Calculated properties

[r²SCAN] zinc-blende aluminium arsenide, (1 1 0) slab, slab thickness = 16.2 Å: calculated min. direct gap = 1.956 eV [lab value: bulk AlAs (F-43m): smallest direct gap 3.0 eV (298 K)]
[PBE+D3(BJ)] Pt5S4Se6 in P1 (remark: doubtful): mean density of states in a window of roughly ±0.4 eV centred on EF = 0.208 states/eV per atom
[LDA] zinc-blende indium monoantimonide in F-43m, (1 1 0) slab, slab thickness = 9.2 Å: valence band maximum below the vacuum level = 4.67 eV [lab value: ionisation energy 4.77 eV (single crystal, (110) face, 300 K, p-type, 5e14 cm-3, photoelectric emission)]
[PBE+D3(BJ)] MoW3S8 in R3m, sheet, 1 layer: electron affinity (EA) = 3.88 eV
[GGA-PBE] PtIrMn₂ in C2/m, (0 0 1) slab, slab thickness = 4.3 Å (remark: not the ground state; doubtful: it includes the strain energy of another functional's geometry): E_surf = 1.45 J m-2
[GGA-PBEsol] SrBaO₄ in Pmn2₁, (1 0 0) slab, slab thickness = 7.6 Å: valence band maximum below the vacuum level = 3.39 eV
[BLYP+D3(BJ)] GaInSe₂ in R3m, nanosheet, 2-layer: energy of cleavage = 0.61 J m-2
[LDA] GaInSSe in P-6m2, point defect Se_S⁰, 32-atom supercell, elemental reference states (remark: doubtful: it includes the strain energy of another functional's geometry): defect formation enthalpy ΔHf = 0.16 eV
[GGA-PBEsol] ScInSi2O7 in C2, neutral O interstitial, 33-atom cell: max. displacement of host atoms = 0.394 Å
[GGA-PBEsol] RbZrFeAs2 in I-4m2, (100) surface, 6.3 Å film: mean density of states in a window of roughly ±0.2 eV centred on EF = 0.637 states/eV per atom, spin polarization near the Fermi level = -40.54 %, highest spin magnetic moment among all atomic sites = 2.432 μB
[HSE06@PBE] Li2NbBiO6 in R-3, (11-20) surface, 7.9 Å film: calculated bandgap = 2.40 eV
[rev-vdW-DF2] SnCuO₂ in P4mm, nanosheet, 3-layer (remark: doubtful): energy of cleavage = 0.34 J m-2
[GGA-PBEsol] cobalt monoselenide in P6₃/mmc: formation energy per atom = -0.22 eV/atom [lab value: formation enthalpy -14.6 kcal/mol, or -0.317 eV/atom (298 K)]
[LDA] titanium diantimonide in I4/mcm, point defect Sn_Sb, sublattice concentration 1/16: energy of substitution = 0.21 eV
[GGA-PBEsol] CoRh in P-6m2, (11-20) slab, slab thickness = 3.9 Å: E_surf = 2.71 J m-2
[r2SCAN+D3(BJ)] ZnIn2S4 in P63mc, Cu substituting for Zn, 1 in 6: energy of substitution = 1.97 eV
[GGA-PBEsol] AlBNP in P3m1, (11-20) surface, 6.3 Å film: valence band maximum below the vacuum level = 5.32 eV
[BLYP] CrB-type nickel monoboride, (1 0 0) slab, slab thickness = 4.3 Å: vacuum work function = 4.34 eV
[PBE+D3(BJ)] chalcopyrite-type LiPN₂: calculated bandgap = 3.72 eV
[GGA-PBEsol] potassium tetrafluoropalladate(II) in I4/mmm, (0 0 1) slab, slab thickness = 12.8 Å (remark: doubtful): mean density of states in a window of roughly ±0.2 eV centred on EF = 0.232 states/eV per atom
[MACE-MPA-0 (machine-learned potential)] MnHfBe₂₄ in C2/m: G_Hill = 112.3 GPa, Young's modulus (Voigt–Reuss–Hill average) = 260.4 GPa, Poisson's ratio (Voigt–Reuss–Hill average) = 0.159
[GGA-PBE] Ge₂Si₃C₃Sn₂ in P3m1, point defect Si_C⁰ (site 2 of 3), 30-atom supercell: mean density of states in a window of roughly ±0.4 eV centred on EF = 0.106 states/eV per atom
[HSE] SnZrC₂ in P3m1, point defect V_Sn⁰ (site 3 of 4), 48-atom supercell (remark: doubtful: the moment doesn't fit the electron count, so bands are partly filled on this k-mesh): calculated largest gap near EF = 0.329 eV, calculated E_LUMO − E_HOMO = 0.000 eV, total spin moment ms of the cell = 1.5 μB, highest spin magnetic moment among all atomic sites = 0.405 μB
[vdW-DF-cx] wurtzite magnesium monosulfide in P6₃mc, point defect As_S, doped with 4.17% arsenic: total spin moment ms of the cell = 1 μB, highest spin magnetic moment among all atomic sites = 0.583 μB
[GGA-PBEsol] sinoite (disilicon dinitride oxide), (0 1 0) slab, slab thickness = 11.0 Å: valence band maximum below the vacuum level = 6.62 eV
[SevenNet-l3i5 (machine-learned potential)] A-type lutetium sesquioxide: formation energy per atom = -3.61 eV/atom [lab value: Lu2O3 (Ia-3): formation enthalpy -449.8 kcal/mol (298 K)]
[LDA] NaCl-type strontium monoselenide: atomic volume = 28.8 Å^3/atom [lab value: volume 30.23 Å³/atom (diffraction)]
[LAK] PtZrS₂Se₂, point defect I_S (next to 1 Pt and 2 Zr) in a sheet, doped with 25% iodine: calculated largest gap near EF = 0.331 eV, calculated E_LUMO − E_HOMO = 0.331 eV
[GGA-PBEsol] PtNiFe₄Co₆ in Fmm2: crystallographic density Dx = 10.31 g/cm3, average nearest-neighbor distance ⟨dNN⟩ = 2.454 Å, lattice parameter along the a axis = 5.012 Å, lattice constant b = 7.050 Å, c = 15.15 Å, mean nearest-neighbour (NN) distance of nickel for a coordination number of 12 = 2.538 Å
[r²SCAN] indium metal, (110) thin film, ca. 13 Å thick, outermost indium exchanged for tungsten: mean density of states in a window of roughly ±0.2 eV centred on EF = 1.002 states/eV per atom
[GGA-PBE] B20 nickel monosilicide, (1 1 0) slab, slab thickness = 9.5 Å: mean density of states in a window of roughly ±0.2 eV centred on EF = 0.408 states/eV per atom
[vdW-DF] stishovite (silicon(IV) oxide) in P4₂/mnm, point defect V_Si⁰, (001) biaxial strain ε = +1.2%, 24-atom cell, Si-rich limit (remark: doubtful: it includes the strain energy of another functional's geometry): defect formation enthalpy ΔHf = 12.64 eV